NbO6Pb2Ru (I4/m, no. 87) by MACE-MPA-0 (machine-learned potential) -> enthalpy of formation -1.7 eV/atom
AlAs2CuSn (Pmmm, no. 47) by SevenNet-l3i5 (machine-learned potential) (remark: without LO-TO splitting) -> top zone-centre optical mode 256 cm-1
BTaO4 (I41/amd) by PBE -> theoretical E_gap 3.5 eV
C2SiTi (R3m, no. 160), under uniaxial strain of +1.2% in the [0001] direction by PET-OMAD-S (machine-learned potential) -> energy relative to the unstrained structure 1.689 meV/atom, uniaxial tensile stress (negative in compression) 3.735 GPa
NbN (I41md) by PET-OMat-S (machine-learned potential) -> compression modulus 312 GPa; vs lab value: NbN (hexagonal epsilon-NbN, P63/mmc): bulk modulus 360 GPa (powder, synchrotron XRD in diamond-anvil cell)
ordered GaP0.5As0.5 (P3m1, no. 156), ordered P3m1 structure with 17% unlike-atom pairs by PET-OMat-S+D3(BJ) (machine-learned potential) -> energy measured from that of the P3m1 ordering with an unlike-pair fraction of 33% -0.192 meV/atom
Sc3InN4 (Pmmm) by PBEsol (remark: without LO-TO splitting) -> top zone-centre optical mode 595 cm-1
ordered In0.5Ga0.5S (P-3m1, no. 164) by LDA -> theoretical E_gap 0.8 eV
trigonal selenium (P3_221, no. 154), +1% biaxial strain parallel to (0001), zero out-of-plane strain by PBE+D3(BJ) (remark: doubtful) -> ε_s 24; vs lab value: unstrained Se (trigonal, P3121): static permittivity 8.5
ordered MnSe0.75Te0.25, nanosheet, uniaxial strain ε_xx = +1.5%, x ∥ shortest lattice vector by WC -> theoretical E_gap 0.0 eV
K2GeAs2 (Ibam), +3% biaxial strain in the (001) plane by PBEsol -> m_h* (harmonic average over directions) 0.976 m_e, energy relative to the unstrained structure 6.743 meV/atom, mean biaxial stress (tension positive) 1.243 GPa
CaCu2O2 (I4_1/amd, no. 141), under uniaxial strain of +1.6% in the [110] direction by LDA -> volume per atom 12 Å3/atom